WCoCu (Imm2) | GGA-PBEsol | density of states within about 0.2 eV of the Fermi level: 0.627 states/eV per atom | mean Fermi velocity: 3.830 10⁵ m/s | shear modulus (Hill average): 100.5 GPa | Young's modulus (Hill average): 267.8 GPa | Poisson's ratio (Hill average): 0.332 | longitudinal speed of sound in a polycrystal: 5.375 km/s
tetragonal ordered Mg0.5Cd0.5Te (P-4m2) | r2SCANh | computed band gap: 2.51 eV
BaCaMg2 (C2/m) | HISS+SOC | density of states within about 0.4 eV of the Fermi level: 0.775 states/eV per atom
tetragonal CaBiO2I (I4mm) | HSE | formation energy: -1.89 eV/atom
Li2PtIn (F-43m) | GGA-PBEsol | formation energy: -0.56 eV/atom
orthorhombic Si7C (Amm2) | HSE (remark: without LO-TO splitting) | highest zone-center phonon: 651 cm-1
cubic WSTe (F-43m), at the lattice parameters of SnSTe | PET-OMAD-S (machine-learned potential) (remark: without LO-TO splitting) | highest zone-center phonon: 400 cm-1
BaMgSe2 (Cmcm) | LDA | volume: 28.5 Å³/atom
2H-SiC (P63mc), +1.6% uniaxial strain along [1-100], other dimensions held | LDA | computed smallest direct gap: 3.747 eV [experimental value: unstrained SiC (3C, F-43m): smallest direct gap 6.0 eV (298 K)]
trigonal ordered In0.75Al0.25P (P3m1) | r²SCAN | computed smallest direct gap: 1.530 eV [experimental value: In0.75Al0.25P (alloy, P63mc): band gap 2.05 eV (nanostructure, 300 K, cathodoluminescence)]
tetragonal Nb4W (I4/m), biaxial ε∥ = -0.75%, (001) plane | MACE-MPA-0 (machine-learned potential) | energy relative to the unstrained cell: 1.258 meV/atom | mean in-plane stress, positive in tension: -1.561 GPa
tetragonal TiLi (P4/nmm) | HISS | computed band gap: 0.00 eV
cubic LiPtAl2 (Fm-3m) | MS0 | volume: 13.7 Å³/atom [experimental value: volume 13.44 Å³/atom (diffraction)]
La3Tl2Al (C2/m) | PET-OMat-S (machine-learned potential) | highest zone-centre vibration of the computed cell: 191.3 cm⁻¹
tetragonal Ag2ZnGeTe4 (I-4) | LAK (remark: doubtful: it includes the strain energy of another functional's geometry) | formation energy: -0.25 eV/atom
tetragonal BeMgZn2S4 (P-42m), biaxial ε∥ = -0.5%, (100) plane | GGA-PBEsol | computed smallest direct gap: 2.877 eV
HfZrPtS6 (P3m1) | rVV10 | formation energy: -1.29 eV/atom
catangasite (Ca3Ga3Si2TaO14) | SevenNet-0 (machine-learned potential) | formation energy: -2.70 eV/atom
orthorhombic ordered Mg0.5Hg0.5O (Pmmn) | LDA | formation energy: -1.67 eV/atom
trigonal Mg2CdZn3Te6 (P3m1) | mTASK | density of states within about 0.4 eV of the Fermi level: 0.233 states/eV per atom
ilmenite-type magnesium metastannate (R-3) | GGA-PBEsol | formation energy: -2.20 eV/atom
LiFeZrSnO6 (R3) | r²SCAN (remark: not the ground state) | highest zone-centre vibration of the computed cell: 666.5 cm⁻¹ | largest spin moment on one atom: 4.068 μB | energy of mixing from LiFeSn2O6 and LiFeZr2O6 in the R3 structure: 21.00 meV/atom
hexagonal Ca3AuAl3Ge2 (P-62m) | AM05 | formation energy: -0.61 eV/atom
tetragonal Hf4TaW3Si4 (I-42m) | WC | density of states within about 0.4 eV of the Fermi level: 0.487 states/eV per atom
triclinic ordered SbTeSe0.25S0.75 (P1) | HSE (remark: doubtful: this method may have relaxed the cell to another structure than the given one) | electron effective mass: 0.36 m_e
ScIn3Se6 (R3m) | LDA (remark: doubtful: it includes the strain energy of another functional's geometry) | formation energy: -0.76 eV/atom
orthorhombic TaRhIrAl (Pmmm) | GGA-PBEsol (remark: without LO-TO splitting) | highest zone-center phonon: 316 cm-1
orthorhombic TaNb4Mo (Cmmm), under uniaxial strain of +2% in the [100] direction | r2SCAN+SOC | density of states within about 0.2 eV of the Fermi level: 1.174 states/eV per atom
tetragonal Ca2PtSe (P4/mmm) | HSE | computed smallest direct gap: 1.565 eV | hole mass (harmonic mean over directions): 0.268 m_e
monoclinic ordered Pb2Si0.5Ge2.5 (Cm) | BEEF-vdW | volume: 31.3 Å³/atom
orthorhombic ordered Sc0.75In0.25N (Pmmm) | mBJ | computed smallest direct gap: 1.702 eV
trigonal SrMgO2 (P3121) | r2SCAN+D3(BJ)-ATM | volume: 15.2 Å³/atom